Computed values

crystal	symmetry	system	functional	volume per atom [Å3/atom]	experiment
Sb4S3Te3	No. 12	-2% isotropic strain within the (001) plane	r2SCAN+D3(BJ)	28	-
bcc Fe	No. 229	-	LDA	10	volume = 11.78 Å³/atom (298 K, diffraction)
Nb2BiTaLi4O12	No. 146	-3% [0001] uniaxial strain	GGA-PBEsol	11	-
ZrTiO4	Cm	-1.6% uniaxial strain along [010]	rigid-ion Morse (force field)	14	-
SnAl2Zn3O8	No. 8	-	MACE-MPA-0 (machine-learned potential)	11	-
NiCo2Pt	No. 156	-0.8% [1-100] uniaxial strain	GGA-PBEsol	12	-
face-centered cubic Rh	-	-	GGA-PBEsol	14	volume = 13.75 Å³/atom (diffraction)
PbBeSSe	Pmm2	-	PET-OMat-S (machine-learned potential)	25	-
In3AlN2As2	Cmm2	-	GGA-PBE	20	-
NbLiNCl	No. 187	pressure: 12 GPa	PET-OMat-S (machine-learned potential)	12	-
CuTi	No. 187	-	AM05	14	CuTi (P4/mmm): volume = 14.08 Å³/atom (diffraction)
Pb2SnSe2Te	No. 156	-	LDA	28	-